Simulation summary

Zn2SSe (space group I-42d); GW (G0W0 from r2SCAN); computed E_gap: 3.1 eV
Zn2TeSe (space group P-4m2); B1WC; computed E_gap: 1.8 eV [experiment: ZnSe0.5Te0.5 (alloy, F-43m): band gap 2.12 eV]
Cd6SSe5 (space group P3m1); HSE06; computed E_gap: 1.6 eV
Mg2ZnBN3 (space group P63/mmc); TPSSh; computed E_gap: 1.6 eV
Ti3AuAl2 (space group P4/mmm); LDA; computed E_gap: 0.0 eV
TiCuRhGa (space group I-4m2), constrained to the TiIrRhGa lattice; r2SCAN; computed E_gap: 0.0 eV
YScIn2N4 (space group P4mm), (001) biaxial strain, ε∥ = +2%, ε⊥ = 0; HISS; computed E_gap: 2.1 eV
MgTe (space group R-3m), -3% strain along the [11-20] axis, no transverse cell relaxation; rev-vdW-DF2; computed E_gap: 2.0 eV [experiment: unstrained MgTe (F-43m): band gap 3.6 eV]